r2SCAN meta-GGA run on YPdSn in P-62m, hexagonal finished: volume per atom = 22 Å^3/atom
r2SCAN meta-GGA run on Ca2Ir in I4/mcm, tetragonal finished: volume per atom = 25 Å^3/atom
r²SCAN+rVV10 run on C40H16Br2N8O2 in C2, monoclinic finished: volume per atom = 12 Å^3/atom
r²SCAN+rVV10 run on In2AlAsSe3 in Cm finished: volume per atom = 27 Å^3/atom
r2SCAN meta-GGA run on TiIn in P4/mmm, tetragonal finished: volume per atom = 19 Å^3/atom
r²SCAN+U+rVV10 run on Cs4FeSbCl12 in P4/mmm, tetragonal finished: volume per atom = 30 Å^3/atom
r2SCAN meta-GGA run on CaRuPtGe2 in I-4m2, tetragonal finished: volume per atom = 18 Å^3/atom
r2SCAN meta-GGA run on ScPt7Ge2 in I4/mmm, tetragonal finished: volume per atom = 16 Å^3/atom
r2SCAN meta-GGA run on KPuP2S7 in P2_1/c, monoclinic finished: volume per atom = 25 Å^3/atom; vs measured: volume 24.21 Å³/atom (diffraction)
r²SCAN+U run on Cu5FeO8 in F-43m, cubic finished: volume per atom = 10 Å^3/atom
r2SCAN meta-GGA run on Ta2Pt9Cu in P4/mmm, tetragonal finished: volume per atom = 15 Å^3/atom
r2SCAN meta-GGA run on Hf2Zr4Ti in C2/m finished: volume per atom = 22 Å^3/atom